KTi2CP in P4mm / GGA-PBE (remark: doubtful) / electronic DOS in a window of about ±0.2 eV centered on the Fermi energy 0.301 states/eV per atom
In2AlAs3 in I-4m2, -3.6% biaxial strain in the (110) plane, other dimensions held / r²SCAN / softest optical mode frequency at q = 0 (negative if unstable) 46.51 cm⁻¹
h-BN in P63/mmc, -2% uniaxial strain along [11-20] / GFN1-xTB (tight binding) / mean atomic volume 9.1 Å³ per atom [expt.: unstrained BN (P63/mmc): volume 9.04 Å³/atom (diffraction)]
Al3GaAs4 in P-43m, +4.5% biaxial strain in the (111) plane, other dimensions held / r²SCAN (remark: doubtful) / effective mass of electrons 0.08 m_e
Ta3WN4 in Imm2, +2% biaxial strain in the (010) plane / GGA-PBEsol / mean atomic volume 10.8 Å³ per atom
SnGeSi2S8 in Pmmm / GGA-PBEsol / calculated band-gap energy 0.00 eV
Nb3Mo3PtAl in R3 / PET-OMAD-S (machine-learned potential) / K0 203 GPa
Na3LiZn2S4 in Imm2, +0.8% uniaxial strain along [100] / r²SCAN / longest Li bond length in the first coordination shell 2.341 Å
ScSbSeTe2 in C2/m / PBE+D3(BJ) / Sc-site bond length averaged over the 6 nearest neighbours 2.863 Å
Ga5PAs4 in I-4m2 / PET-MAD-S 1.6 (machine-learned potential) / elastic stiffness c44 53.89 GPa / VRH Poisson's ratio 0.235 / empirically predicted hardness HV 6.344 GPa / aggregate compressional wave velocity VP 4.895 km s⁻¹ / S-wave velocity of the polycrystalline material 2.881 km s⁻¹ / Debye temperature from elastic constants 337.8 K
K3W4O12 in Im-3m, at 4 GPa / GGA-PBEsol / mean atomic volume 12.1 Å³ per atom
SnCdO2 in P4mm / r2SCAN+D3(BJ) / harmonic mean of the directional hole effective masses 0.778 m_e